## tetragonal EuAgTeF (P4/nmm, No. 129), on the lattice of EuAgSeF
r2SCAN results
magnetic moment per atom: 1.75 μ_B/atom

## tetragonal B₇NP₆ (I-4m2, No. 119), +3% biaxial strain in the (001) plane
r2SCAN results
strain component in the direction normal to (001): -1.294 %

## rhombohedral RbSbSeTe (R3m, No. 160)
PET-OMAD-S (machine-learned potential) results
elastic tensor component C44: 19.48 GPa
Poisson's ratio (Hill): 0.278
polycrystalline longitudinal sound velocity: 3.077 km s⁻¹
transverse acoustic velocity vT in polycrystalline form: 1.708 km s⁻¹
Debye temperature from elastic constants: 176.1 K

## Heusler MnCo₂Ge
SevenNet-0 (machine-learned potential) results
average volume per atom: 11.8 Å³ per atom

## C46H26Br6N8O12 (P-1), at 2 GPa
vdW-DF-cx results
calculated electronic band gap: 1.23 eV

## hexagonal Gd₃MgCd₁₂ (P-6m2, No. 187)
PBEsol results
heat of formation: -0.23 eV/atom

## monoclinic GeSiO₄ (C2, No. 5)
r2SCAN results
average electron effective mass: 0.56 m0

## tetragonal BaSb₇O₉ (P4/mmm, No. 123)
HSE06 results
heat of formation: -0.89 eV/atom

## orthorhombic Pb₂Mg₆Se₄Te₃S (Fmm2, No. 42)
WC results
remark: doubtful: it includes the strain energy of another functional's geometry
heat of formation: -0.86 eV/atom

## K2Mg2SbBi (Pmma)
r2SCAN results
energy difference ΔE with respect to the P4mm ordered configuration: -0.231 meV atom⁻¹

## orthorhombic LaCrC₂ (Amm2, No. 38), spins 120° spiral
PBEsol results
highest spin magnetic moment among all atomic sites: 0.825 μ_B
DOS near EF (about ±0.4 eV): 0.694 states/eV per atom

## hexagonal CaSe (P6₃/mmc, No. 194)
HSE12s results
calculated min. direct gap: 2.670 eV
lab value: CaSe (Fm-3m): smallest direct gap = 4.9 eV (at an unstated temperature)